| Crystal | Space group | Case | Functional | Result | expt. |
|---|---|---|---|---|---|
| B2 PdAl | - | - | HISS | DOS within ~0.2 eV of EF 0.244 states/eV per atom; mean magnitude of the group velocity on the Fermi surface 13.45 10⁵ m/s | - |
| TiZnGa | P6₃/mmc, no. 194 | - | PBEsol+SOC | DOS within ~0.2 eV of EF 0.420 states/eV per atom | - |
| IrRu₄Ni₃ | P2/m, no. 10 | - | PBEsol | DOS within ~0.2 eV of EF 1.267 states/eV per atom; shear modulus (VRH average) 160.2 GPa; VRH Young's modulus 408.4 GPa; Voigt-Reuss-Hill Poisson ratio ν_VRH 0.275; speed of sound (longitudinal, polycrystalline) 6.340 km s⁻¹; aggregate shear-wave velocity VS 3.535 km s⁻¹ | - |
| YRuPO | P4/nmm, no. 129 | - | HSE06 | DOS within ~0.2 eV of EF 0.215 states/eV per atom | - |
| anti-CdI2-type dititanium oxide | P3̄m1, no. 164 | uniaxially strained by +1% along [0001] | GFN1-xTB (tight binding) | DOS within ~0.2 eV of EF 2.385 states/eV per atom; mean magnitude of the group velocity on the Fermi surface 0.771 10⁵ m/s; strain energy Es 1.265 meV atom⁻¹; uniaxial stress (tension positive) 1.932 GPa | - |
| HfAuNi₄ | F4̄3m, no. 216 | - | BLYP | DOS within ~0.2 eV of EF 0.611 states/eV per atom | - |
| CuSi | F-43m | - | HSE06 | DOS within ~0.2 eV of EF 0.511 states/eV per atom; mean magnitude of the group velocity on the Fermi surface 10.72 10⁵ m/s | - |
| antiperovskite Sc₃InN | Pm3̄m, no. 221 | uniaxially strained by +1.5% along [001] | TPSS | DOS within ~0.2 eV of EF 0.495 states/eV per atom; strain energy Es 1.834 meV atom⁻¹; uniaxial stress (tension positive) 2.930 GPa | - |
| TiCo2Sn | P4/mmm | - | PBEsol+SOC | DOS within ~0.2 eV of EF 0.794 states/eV per atom; largest on-site spin moment 0.822 Bohr magnetons; highest atom-resolved orbital moment mL in absolute value 0.046 Bohr magnetons | TiCo2Sn (Fm-3m): ordered moment 1.03 μB (for Co, Moment per Co) |
| CuNi₅Al₂ | I4/mmm, no. 139 | - | PBEsol | DOS within ~0.2 eV of EF 0.747 states/eV per atom | - |
| Ti2Cu3 | Cmcm | - | PBEsol | DOS within ~0.2 eV of EF 0.729 states/eV per atom; spin polarization P close to the Fermi level -8.96 %; largest on-site spin moment 0.291 Bohr magnetons | - |
| Mn₄HgGaC₂ | P6̄m2, no. 187 | - | PBEsol+SOC | DOS within ~0.2 eV of EF 0.567 states/eV per atom; largest on-site spin moment 2.348 Bohr magnetons; highest atom-resolved orbital moment mL in absolute value 0.019 Bohr magnetons | - |
| Fe₃Ni | Immm, no. 71 | P = 2 GPa | rMS-RPBEl | DOS within ~0.2 eV of EF 0.818 states/eV per atom; mean magnitude of the group velocity on the Fermi surface 3.229 10⁵ m/s; spin polarization P close to the Fermi level -58.77 %; largest on-site spin moment 2.701 Bohr magnetons | - |
| VReSe₃Te | Pm, no. 6 | (001) biaxial strain, ε = -3% | rev-vdW-DF2 | DOS within ~0.2 eV of EF 0.408 states/eV per atom; strain energy Es 20.55 meV atom⁻¹; mean in-plane normal stress in the tension-positive convention -5.286 GPa | - |
| Pt₂NiAgGa₄ | Pm, no. 6 | - | PBEsol | DOS within ~0.2 eV of EF 0.328 states/eV per atom | - |
| PtAl₅ | P3̄m1, no. 164 | - | LDA | DOS within ~0.2 eV of EF 0.389 states/eV per atom | - |